Measurements on PON (cristobalite-type, I-42d) find a bulk modulus of 80 GPa (298 K, rough Birch-Murnaghan fit to all P-V data, including above the 12-20 GPa transition, synchrotron X-ray diffraction compression). At the r2SCAN level, cristobalite-type phosphorus oxynitride [#24] (spin polarization neglected) shows a bulk modulus K of 58 GPa.
According to r²SCAN+rVV10, half-Heusler MgLiSb has a density of 3.55 g/cm^3, an energy above the convex hull of competing phases of 213 meV per atom and a cohesive energy E_c of 2.55 eV/atom.
At the r2SCAN level, HfUN2 [#166] shows a density of 14.11 g/cm^3, an energy above the convex hull of competing phases of -43 meV per atom, a cohesive energy E_c of 7.14 eV/atom and a total DOS at the Fermi energy of 0.33 per eV per atom.
At the HSE06 level, NaMgH3 [Pm-3m] shows a theoretical band gap of 3.78 eV.
At the r²SCAN+rVV10 level, VCrO5 [#62] shows a density of 3.53 g/cm^3 and a cohesive energy E_c of 5.46 eV/atom.
According to optB86b-vdW, Ta3Te2Se4 [P3m1] has a net magnetic moment μ of 0.00 μB per atom.
According to r2SCAN, Sn4RuLi [#140] has a net magnetic moment μ of 0.00 μB per atom.
At the GW (G0W0 from HSE06) level, Ba4Se2H2F8 [#2] shows a theoretical band gap of 4.53 eV.
At the r²SCAN+U+V level, CrFe3Li4O8 [#12] shows an average U value from linear response theory with r²SCAN of 4.72 eV and a r2SCAN linear-response inter-site V averaged over the ligands of 0.77 eV.
At the r²SCAN+rVV10 level, ZrCuTlTe3 [#63] shows a formation energy from the elements of -0.68 eV/atom.
According to r2SCAN, RbGa3S5 [P21] has a gravimetric O2 uptake in the first step of 22.9 %.
At the r²SCAN+U level, Ag2Fe3O2F7 [P4/mmm] shows a max. atomic moment of 3.92 Bohr magnetons, a J_s of 0.00 T and an energy gain of the FM state over the most stable alternative spin configuration of -210.5 meV per magnetic atom.
According to r²SCAN+U, with Eu²⁺ and U = 5 eV, Eu2GeSe4 [#4] has an energy position of the first unoccupied 4f state from r²SCAN+U of 9.9 eV and an uppermost filled 4f level position calculated with r2SCAN + Hubbard U of -0.3 eV.
According to r2SCAN, Sn2Mg6Ge [#164] has a V/N of 24.3 Å3/atom.
According to r2SCAN, TaVO5 [P4/nmm] has a density of 5.62 g/cm^3 and a cohesive energy E_c of 6.64 eV/atom.
According to r2SCAN, U5N4S [#166] (remark: the magnetic order is undecided) has a net magnetic moment μ of 0.25 μB per atom.
At the r2SCAN level, CrVO4H [#6] shows a V/N of 8.8 Å3/atom.
According to r2SCAN, ThSc2EuO6 [#26] has a formation energy from the elements of -3.77 eV/atom.
According to r²SCAN+rVV10, RbAuCl4 [C2/c] has a net magnetic moment μ of 0.00 μB per atom.
According to HSE06, elpasolite ScNaCs2Br6 has a V/N of 35.1 Å3/atom.
According to PBE, WScC2 [#194] has a V/N of 11.1 Å3/atom.
Measurements on TiS3 (P21/m) find a volume of 18.12 Å³/atom (293 K, diffraction). According to PBE, TiS3 [P21/m] has a V/N of 20.8 Å3/atom.
According to r2SCAN, BeLi2O2 [#15] has a theoretical minimum direct energy gap of 6.91 eV.
Experiment gives MnCl2 (R-3m) a formation enthalpy of -481 kJ/mol, or -1.66 eV/atom (trigonal, 298 K). According to r²SCAN+U, scacchite (manganese chloride) [#166] has a formation energy from the elements of -1.64 eV/atom.
According to r2SCAN, Co2Ni3Zn2Se7 [#5] has a max. atomic moment of 2.16 Bohr magnetons, a J_s of 0.00 T and an energy gain of the FM state over the most stable alternative spin configuration of -139.4 meV per magnetic atom.
At the r2SCAN level, V2MnN3 [#189] (spin polarization neglected) shows a density of 6.70 g/cm^3, a cohesive energy E_c of 5.39 eV/atom and a total DOS at the Fermi energy of 0.671 per eV per atom.
According to r2SCAN, Ni4Cu3O7 [#146] has a net magnetic moment μ of 0.00 μB per atom.
At the PBEsol+U+V (U and V by linear response) level, Os2BaO6 [#38] (element: Os) shows a largest magnetic moment on any atom calculated with PBEsol+U+V of 1.14 Bohr magnetons.
According to r²SCAN+U+rVV10, Fe4Rb3Cl12 [#148] has a density of 3.17 g/cm^3.
When TiBr2 (P-3m1) is measured, the density is 4.66 g/cm³ (CdI2 type, X-ray diffraction). At the r²SCAN+rVV10 level, TiBr2 [P-3m1] shows a density of 4.43 g/cm^3, an energy above the convex hull of competing phases of -37 meV per atom and a cohesive energy E_c of 3.99 eV/atom.
At the r²SCAN+U level, VMn2NiO6 [#1] shows a net magnetic moment μ of 0.70 μB per atom.
Experiment gives MnO (Fm-3m) a formation enthalpy of -385.1 kJ/mol (cubic, 298 K). According to r²SCAN+U, rock-salt MnO [Fm-3m] has a formation energy from the elements of -1.97 eV/atom.